Simulation summary

Cu3Se2 (space group R32), +1.2% biaxial strain in the (0001) plane; HSE12s; D(E) averaged from about 0.2 eV below to about 0.2 eV above EF: 0.578 states/eV per atom
V7Co (space group Im-3m); RPA@r2SCAN; ΔHf: -0.05 eV/atom
V5S8 (space group C2/m), +0.5% (100) biaxial strain; HSE06; maximum spin magnetic moment on a single atom: 1.963 μ_B [expt.: unstrained V5S8 (C2/m): ordered moment = 1.5 μB (for V, neutron diffraction)]
rorisite (CaFCl), +2.4% (001) biaxial strain; PET-OMAD-S (machine-learned potential) (remark: without LO-TO splitting); top zone-centre optical mode: 323 cm^-1
Mg3LaZr2 (space group P4/mmm); r²SCAN; crystal density: 4.448 g/cc; mean nearest-neighbour (NN) spacing: 3.163 Å; unit cell dimension a: 3.241 Å; unit cell dimension c: 14.01 Å; average distance from the Zr site to its 13 nearest neighbors: 3.266 Å
Pd2AlSi (space group P2_1/c); PBEsol (remark: without LO-TO splitting); top zone-centre optical mode: 390 cm^-1
AgCuBi (space group I4/mmm); PBEsol; softest optical mode frequency at q = 0 (negative if unstable): 53.61 cm^-1
Sn4HfS4Se6 (space group P3m1); PET-OMat-S+D3(BJ) (machine-learned potential); mean atomic volume: 24.3 Å^3/atom
Ag5Cu3 (space group I4mm), -1% uniaxial strain along [100]; r2SCAN+SOC; D(E) averaged from about 0.2 eV below to about 0.2 eV above EF: 0.249 states/eV per atom
CsLaSn2O6 (space group P4/mmm), -1% [001] uniaxial strain; PBEsol; mean atomic volume: 13.8 Å^3/atom
Au3Bi (space group I4/mmm); PBEsol; mean atomic volume: 19.7 Å^3/atom
ordered GeSe0.75Te0.25 (space group Pm), +1.6% [010] uniaxial strain; r2SCAN+rVV10; electron effective mass m*: 0.27 m₀
Hf3NbO8 (space group P-4m2), -2.25% (001) biaxial strain; PBEsol (remark: doubtful: the average over energy may be far from the value at the Fermi level itself, and can even change the other way); D(E) averaged from about 0.4 eV below to about 0.4 eV above EF: 0.314 states/eV per atom
Fe3Ni2 (space group R-3m); MACE-MPA-0 (machine-learned potential); bulk elastic modulus: 156 GPa [expt.: Fe0.60Ni0.40 (alloy, Fm-3m): bulk modulus = 129 GPa (paramagnetic-state modulus)]
CsCl-type CaHg (space group Pm-3m); rSCAN; mean atomic volume: 26.9 Å^3/atom
C2H7N3O2 (space group P-1), 3 GPa; HISS; electron effective mass m*: 2.69 m₀
V2Pt3S4Se6 (space group P3m1), +1.5% biaxial strain in the (0001) plane; PBEsol+DMFT; largest long-lived d-shell local moment in the paramagnetic state: 1.539 μ_B; maximum short-time (τ = 0) d-shell moment: 2.159 μ_B; quasiparticle mass enhancement: 2.456
ordered Ta0.5Nb0.5N (space group Pc); r²SCAN; average distance from the N site to its 6 nearest neighbors: 2.232 Å
AuIn4 (space group I4_1/a); r²SCAN; D(E) averaged from about 0.2 eV below to about 0.2 eV above EF: 0.384 states/eV per atom
Ti4AlC2Se (space group P-6m2); r²SCAN; calculated band gap Eg: 0.00 eV
Ta7Pd (space group Pm-3); HSE06; mean atomic volume: 17.7 Å^3/atom
LaPtAlO6 (space group P312), -2% (10-10) biaxial strain; MACE-MPA-0 (machine-learned potential); mean atomic volume: 12.9 Å^3/atom
Y4SeO2 (space group R-3m); SG4; D(E) averaged from about 0.2 eV below to about 0.2 eV above EF: 0.541 states/eV per atom
InGaAl2BAs5 (space group Cm); HSE06; calculated band gap Eg: 1.18 eV